Simulation summary

formula, symmetry, theory, volume per atom [Å³/atom], measured
CsTi2ICl4, C2/m, r2SCAN+rVV10, 29, -
Tl2TiF6, P-3m1, PBE0, 17, -
Lu2MgGeO6, P21/c, PBE, 11, -
TlAgW2O8, P-1, r²SCAN, 13, -
Mn2Th4P3N4, I4/mmm, r²SCAN, 19, -
Cr2Ta4O13, C2/m, r2SCAN+U, 13, -
LiTlSr2O4, P2/m, r²SCAN, 15, -
MnU2N2, I4/mmm, r2SCAN+rVV10, 18, -
Li2BeOF2, Cmc21, PBE0, 9, -
rhodium(III) oxide hydroxide, Pmn21, PBEsol, 8, -
Ti7N8, Fm-3m, PBE, 10, -
Cs3TaSnAs4, C222, r²SCAN, 41, -
CoCrI4, Pc, r2SCAN+U+rVV10, 32, -
NiFeO2, I41/amd, r2SCAN+U, 10, -
TiCoB, P-62m, r²SCAN, 10, -
Rb3Mo2Cl9, R3m, r²SCAN, 28, Rb3Mo2Cl9 (P63/mmc): volume 27.00 Å³/atom (diffraction)